Fe3Pd2 (space group P4/mmm) by r2SCAN → ρλ figure of merit along the worst transport axis 16.1 ×10⁻¹⁶ Ω m², current spin polarisation P 60 %
Ca4Pd5P5 (space group Cmcm) by r2SCAN → shortest P–P bond length 2.22 Å, nearest-neighbour bond length d(Pd–P) 2.33 Å, nearest-neighbour bond length d(Ca–Pd) 3.06 Å, nearest-neighbour bond length d(Ca–P) 3.07 Å
Tl2PbHfCl8 (space group P2/m) by r2SCAN+rVV10 → E above hull 108 meV per atom, cohesive energy (E_coh) 3.72 eV/atom, mass density 4.76 g cm⁻³, ΔEf with SOC -1.579 eV/atom
Ag2CdSnSe2S2 (space group Fmm2) by r2SCAN+rVV10 → pressure coefficient of the band gap dE_g/dP 20.5 meV/GPa, calculated band gap volume deformation potential -1.17 eV, calculated volume deformation potential of the minimum direct band gap -1.17 eV, bulk modulus B 56.8 GPa
Bi2MnTe4 (manganese bismuth telluride) (space group C2/m) by HSE06 → calculated bandgap 1.36 eV; vs expt.: Bi2MnTe4 (R-3m): band gap = 0.17 eV (single crystal, 30 K, infrared interband onset)
Ca8Bi4H2O (space group I4/mmm) by r2SCAN+rVV10 → E above hull 3 meV per atom, cohesive energy (E_coh) 3.69 eV/atom, mass density 5.26 g cm⁻³, ΔEf with SOC -1.311 eV/atom
GdRhIn2 (space group Cmcm) by r2SCAN → K0 94 GPa
KNaZnH4 (space group P2_1/m) by r2SCAN shifted to the HSE06 gap → long-wavelength index of refraction 1.72, electronic part of the relative permittivity (εel) 2.97, index of refraction n for 589 nm light 1.77, double refraction at long wavelengths 0.012, 589 nm birefringence 0.016, Abbe no. 24